DFT results

Ba2SiN2Cl2 (space group C2/m) by r2SCAN+rVV10 (remark: without LO-TO splitting) -> highest phonon wavenumber at q = 0 (without LO–TO splitting) 1273 1/cm
monoclinic Ga<sub>3</sub>PAs<sub>2</sub> (space group Cm), -1% uniaxial strain along [010] by PBE -> distance from As to its farthest first-shell neighbor 2.493 Å, average transverse strain 0.214 %
tetragonal SnLi<sub>2</sub>Sc<sub>2</sub> (space group P4/mbm) by PET-OMat-S (machine-learned potential) -> lowest zone-center optical phonon frequency (negative if imaginary) 71.20 1/cm
monoclinic PbSiCl<sub>6</sub> (space group C2), +2.4% uniaxial strain along [100] by PBE+D3(BJ) -> volume 28.3 Å³ per atom
TaSnTiTe<sub>6</sub>, two-dimensional structure by SCAN (remark: doubtful) -> E<sub>vac</sub> − E<sub>F</sub> 5.12 eV
orthorhombic NbYO<sub>4</sub> (space group Cmmm) by PBEsol (remark: without LO-TO splitting) -> highest phonon wavenumber at q = 0 (without LO–TO splitting) 785 1/cm; vs experimental value: NbYO4 (M fergusonite (monoclinic), C2/c): highest zone-centre phonon 815 cm⁻¹ (powder, Raman-active modes only, Raman spectroscopy)
tetragonal Ti<sub>2</sub>AgScO<sub>6</sub> (space group I-42m) by PBE -> E<sub>form</sub> -2.57 eV atom⁻¹
cubic GaAs, -2% biaxial strain in the (110) plane by PBE+D3 -> lowest zone-center optical phonon frequency (negative if imaginary) 269.8 1/cm
Cd3SSeTe (space group Cc, No. 9) by PET-OMat-S (machine-learned potential) -> arithmetic mean of the Voigt and Reuss shear moduli 15.20 GPa, polycrystalline Young's modulus (Hill) 40.83 GPa, highest Gamma-point phonon wavenumber of the calculated cell 249.3 1/cm, relative energy taking the Cm atomic ordering with 71% unlike-species pairs as zero -0.370 meV/atom
orthorhombic Al<sub>6</sub>InSb<sub>5</sub>As<sub>2</sub> (space group Imm2) by PET-MAD-S 1.6 (machine-learned potential) -> volume 28.3 Å³ per atom
monoclinic Pd<sub>2</sub>Pt<sub>2</sub>GeSi<sub>3</sub> (space group Pm) by PET-OMat-S (machine-learned potential) -> bulk modulus B 150 GPa
marcasite-type RuP<sub>2</sub> by PBE -> Θ<sub>D</sub> (elastic) 638.8 K
spinel Al<sub>2</sub>CdS<sub>4</sub> (space group Fd-3m) by PBEsol -> D<sub>calc</sub> 3.633 g/cm^3, avg. NN distance r<sub>NN</sub> 2.434 Å, unit cell dimension a 10.25 Å, Al-site bond length averaged over the 6 nearest neighbours 2.428 Å; vs experimental value: density 3.65 g/cm³ (spinel, metastable high-pressure phase, X-ray density), a = 10.24 Å (spinel, metastable high-pressure phase)
tetragonal Sr<sub>3</sub>RbAsSe<sub>2</sub> (space group P4/mmm), -3% biaxial strain in the (001) plane by PET-OMat-S (machine-learned potential) -> energy difference ΔE with respect to the unstrained lattice 14.50 meV/atom, average in-plane stress (tensile positive) -2.258 GPa
hexagonal Ti (space group P6/mmm) by LDA -> bulk modulus B 127 GPa; vs experimental value: bulk modulus 111 GPa (polycrystal, resonant ultrasound)
trigonal InAgAsCl (space group P3m1), -2% biaxial strain in the (0001) plane by PBEsol (remark: without LO-TO splitting) -> highest phonon wavenumber at q = 0 (without LO–TO splitting) 243 1/cm
monoclinic AgGaNiPd (space group Cm) by PBE -> D<sub>calc</sub> 9.621 g/cm^3, avg. NN distance r<sub>NN</sub> 2.635 Å, unit cell dimension a 8.932 Å, b-axis length 2.860 Å, c-axis length 4.726 Å, conventional unit cell angle β 101.5 deg
rock-salt YN by PBE -> arithmetic mean of the Voigt and Reuss shear moduli 121.0 GPa, polycrystalline Young's modulus (Hill) 289.8 GPa, stiffness matrix element C11 314.8 GPa, stiffness matrix element C12 82.04 GPa, stiffness matrix element C44 124.1 GPa
trigonal Sr<sub>3</sub>SiSe (space group P3m1) by PBE -> m<sub>e</sub>* 0.20 m_0
orthorhombic Fe<sub>2</sub>NF<sub>2</sub>Cl (space group Pmmm) by SevenNet-0 (machine-learned potential) (remark: not the ground state) -> lowest zone-center optical phonon frequency (negative if imaginary) -69.20 1/cm
monoclinic Cu<sub>3</sub>CdO<sub>4</sub> (space group Pm) by PBE -> density of states at the Fermi level 0.603 states/eV per atom
cubic AlPtMo<sub>6</sub> (space group Pm-3) by PBEsol -> arithmetic mean of the Voigt and Reuss shear moduli 129.1 GPa, polycrystalline Young's modulus (Hill) 333.6 GPa, stiffness matrix element C11 513.5 GPa, stiffness matrix element C12 144.3 GPa, stiffness matrix element C44 101.3 GPa
Ge4SSe3 (space group Pmm2) by PET-OMAD-S (machine-learned potential) (remark: doubtful: it includes the strain energy of another functional's geometry) -> E<sub>form</sub> -0.21 eV atom⁻¹
LuNi2B2C (space group I4/mmm), +1.5% uniaxial strain along [110] by PBEsol -> unit cell dimension a 3.455 Å, c-axis length 10.40 Å, D<sub>calc</sub> 8.719 g/cm^3, avg. NN distance r<sub>NN</sub> 1.834 Å, shortest bond length from Lu to its first coordination sphere 2.424 Å, distance from Lu to its farthest first-shell neighbor 2.463 Å; vs experimental value: unstrained LuNi2B2C (I4/mmm): a = 3.472 Å (298 K)
orthorhombic SiGe (space group Pmma), -1.2% biaxial strain in the (100) plane by GFN1-xTB (tight binding) -> calculated band-gap energy 0.00 eV; vs experimental value: Si0.5Ge0.5 (alloy, amorphous): optical gap 1.45 eV (film, hydrogenated a-Si,Ge:H, about 50 at.% Ge, glow discharge, Tauc plot)
trigonal SiSn (space group P3m1) by PW91 -> volume 28.3 Å³ per atom
monoclinic HfCl<sub>4</sub> (space group P2/c) by HSE06@PBE -> calculated band-gap energy 5.45 eV
rhombohedral ZnGaInO<sub>4</sub> (space group R3m), -3% uniaxial strain along [11-20] by PET-MAD-S 1.6 (machine-learned potential) -> energy difference ΔE with respect to the unstrained lattice 5.725 meV/atom, σ (uniaxial, tension positive) -5.317 GPa
La3LuO6 (space group Pm) by r2SCAN -> Lu-site bond length averaged over the 4 nearest neighbours 2.192 Å
macedonite (TiPbO<sub>3</sub>), -3.6% biaxial strain in the (001) plane by GW (G₀W₀@PBE) -> calculated band-gap energy 3.41 eV
tetragonal Ir<sub>3</sub>Ru<sub>2</sub>Si<sub>10</sub> (space group I4/mmm) by SCAN -> average DOS within approximately ±0.4 eV of the Fermi level 0.433 states/eV per atom
monoclinic Zr<sub>2</sub>HfO<sub>6</sub> (space group C2), +2.4% uniaxial strain along [100] by PBE0@PBE (remark: doubtful: the pseudopotential, basis or grid may have caused an error) -> calculated band-gap energy 6.87 eV